DFT results

Compound  Symmetry  Case  Theory  Remark  Calculated energy band gap [eV]  experimental value
Ga₃AlNAs₃  No. 25  -  HISS  -  1.2  -
GeInSbSe  No. 156  in the unit cell of GeGaSbSe  B3PW91  -  1.0  -
Cs₄Zn₄As₃P  No. 44  -  DD-r²SCANH+SOC  -  1.2  -
MoSi2-type Au₂Al  -  +1% equibiaxial strain in (001), other strain components zero  SOGGA  -  0.0  unstrained Au2Al (phase not stated): band gap = 0 eV (metallic, no gap)
CoNiAgIr  No. 25  uniaxial strain ∥ [010]: -0.5%  HSE06  -  0.0  -
Cs3KRb2Au3Cl3  Cm  -  r²SCAN+D3(BJ)  -  3.1  -
Ca2NiPtGa  Imm2  at 3 GPa  r²SCAN+rVV10  -  0.0  -
AgZrZn₂  No. 123  -  SOGGA  -  0.0  -
Ni₂CuIn  No. 123  in the unit cell of Pd₂CuIn  revTPSS  -  0.0  -
PbSnSeTe  R3m  -  HSE06  -  0.4  -
Ti₃Mo₃Ge₂Si  No. 189  -  HISS  -  0.0  -
NbMoSi₄C₆  No. 156  -  r2SCAN  -  0.0  -
La₂Co₂GeSi  No. 99  -  HSE06  doubtful: it relaxed to a cell whose proportions differ from the given one's by over 8%  0.0  -
TiW3  Fm-3m  -  LDA  -  0.0  -
CdPb₃S₃Se  No. 160  -  LDA  -  0.4  -
MgCdSc₈Zr₂  No. 139  -0.8% isotropic strain within the (110) plane  r2SCAN  -  0.0  -
LaIr₂B₂C  No. 139  -  HISS  -  0.0  -
Pb₂SbAsO₄I₂  No. 38  -  HSE06  -  2.6  -
MgHe₂TiF₆  No. 225  -  r²SCAN+D3(BJ)  -  5.2  -
scheelite-type BiAsO₄  -  -  HSE06  -  4.4  -
Al2Te3Se2  Cm  -  LDA  -  1.1  -
TeOH2  Pca21  -  rVV10  -  1.1  -
TiO₂  No. 12  -  DD-RSH-CAM  -  5.1  TiO2 (anatase, I41/amd): band gap = 3.2 eV
Ag2ZnSnS4  I-42m  +0.5% biaxial strain in the (001) plane  HSE06  -  1.4  -
Nb₃CrRu₄  No. 229  -  PBEsol  -  0.0  -
Ti₃Ir₂Pt  No. 123  -  HSE06  -  0.0  -
ScAlN2  Amm2  -  HSE06  -  1.7  -
Sc₂YAl₃N₆  No. 156  -  PBEsol  -  0.2  -
MgCd₂HgTe₄  No. 111  at a pressure of 3 GPa  HSE06  -  1.6  -
Be₃ZnSe₄  No. 215  +0.5% isotropic strain within the (110) plane  M05-2X  -  5.7  -
AgHg₂InS₄  No. 121  -  HSE06  -  0.9  -
scheelite-type BaWO4  I41/a  -  GW (G0W0 from r²SCAN)  -  7.2  -